ReNi₅ in No. 65 by GGA-PBEsol -> E_f 0.00 eV per atom
ZrSHCl in R3m, +2.4% uniaxial strain along [1-100], other dimensions held by PET-OMat-S+D3(BJ) (machine-learned potential) -> lowest zone-center optical phonon frequency (negative if imaginary) 177.1 cm-1
ordered MgSe₀.₅Te₀.₅ in No. 122, P = 3 GPa by r2SCAN meta-GGA -> lowest zone-center optical phonon frequency (negative if imaginary) 59.59 cm-1, average κ_L at room temperature 8.016 W/(m·K), phonon thermal conductivity κ_ph in the plane normal to c at room temperature 8.167 W/(m·K), κ_L along the c axis at room temperature 7.715 W/(m·K), average lattice thermal conductivity of the isotopically pure crystal at room temperature 8.341 W/(m·K)
MoWReS₅Te in No. 8 by rev-vdW-DF2 (remark: doubtful: it includes the strain energy of another functional's geometry) -> E_f -0.68 eV per atom
MgZn₃Se₂Te₂ in No. 8 by MS0 (remark: doubtful: it includes the strain energy of another functional's geometry) -> E_f -0.71 eV per atom
stannite Cu₂CdSiTe₄ in No. 121 by SCAN+rVV10 -> E_f -0.17 eV per atom
MgZnCdHgSe₄ in No. 82 by PET-OMat-S (machine-learned potential) -> polycrystalline shear modulus in the Voigt-Reuss-Hill approximation 17.80 GPa, aggregate Young's modulus Y (VRH) 47.28 GPa, highest phonon frequency at q = 0 for the cell used in the calculation 261.0 cm-1, formation energy referenced to the I-42m phases of Mg₂CdHgSe₄ and Zn₂CdHgSe₄ 0.787 meV per atom, Hill-averaged Poisson ratio 0.328, longitudinal sound velocity v_l (polycrystalline) 3.593 km/s
NaLa₂NbO₆ in No. 146 by r2SCAN meta-GGA -> V/N 14.1 Å^3/atom
CaScLi₂Ga₂ in No. 164, +4.5% biaxial strain parallel to (0001) by r2SCAN meta-GGA -> lowest zone-center optical phonon frequency (negative if imaginary) 67.57 cm-1
MnOsAl in No. 129, uniaxially strained by +1% along [100] by HLE17 -> electronic density of states near the Fermi level (within about 0.2 eV) 0.994 states/eV per atom
LaAlOTe₂ in No. 29 by r2SCAN meta-GGA -> V/N 25.7 Å^3/atom
barium metatitanate in No. 148 by HSE06 hybrid DFT -> V/N 14.3 Å^3/atom [measured: BaTiO3 (R3m): volume 12.84 Å³/atom (diffraction)]